Cu2MgGeSe4 in I-42m / r2SCAN meta-GGA / net spin moment 0.00 Bohr magnetons per atom
WPbBa$_2$O$_6$ in C2/m / HSEsol / mean atomic volume 15.6 A^3/atom
YSc2Ge6SbTe12 in C2/m, (110) surface / r2SCAN meta-GGA / surface formation energy 0.27 J/m²
W$_6$IrAl$_5$Bi$_6$O$_{36}$ in P321 / r2SCAN meta-GGA / heat of formation -2.20 eV per atom
Sc$_2$GdRb$_3$O$_6$ in P6$_3$22 / an estimate of Ce³⁺'s light (PBEsol ΔSCF and a learned potential's force constants) / estimated Stokes shift for trivalent cerium 0.23 eV / est. emission FWHM per band (Ce³⁺ doublet, 300 K) 211 meV
CoAcC$_2$ in Amm2 / r2SCAN meta-GGA (remark: the magnetic order is undecided) / net spin moment 0.00 Bohr magnetons per atom
WTl$_4$TeO$_{12}$ in P321 / r2SCAN+rVV10 / K$_0$ 140 GPa
Co$_3$NaO$_6$ in C2/m / DFT (PBEsol) / mean atomic volume 11.2 A^3/atom
chalcopyrite copper gallium sulfide in I$\bar{4}$2d / r2SCAN meta-GGA / mean atomic volume 18.6 A^3/atom [lab value: volume = 18.72 Å³/atom (diffraction)]
SmAl4C3N in Cm / r2SCAN meta-GGA / mean atomic volume 12.2 A^3/atom
takedaite (calcium orthoborate) / r2SCAN+U ΔSCF / Stokes shift ΔS for Ce³⁺ ions 0.30 eV
ThBe$_4$N$_4$ in Cmmm / r2SCAN meta-GGA / mean atomic volume 9.6 A^3/atom
Y3Pt2Ga9 in Immm / r2SCAN meta-GGA / net spin moment 0.00 Bohr magnetons per atom
Cs2TlBr5 in Pnma / r2SCAN+rVV10 / heat of formation -1.38 eV per atom
SbB3N3F3 in P21 / r2SCAN+rVV10 / crystallographic density D$_x$ 3.39 g cm⁻³ / E$_{hull}$ (compound itself excluded from the hull) 33 meV per atom / cohesive energy per atom 5.66 eV per atom
GaTl$_2$Pt$_3$ in P6/mmm / r2SCAN meta-GGA / mean atomic volume 20.4 A^3/atom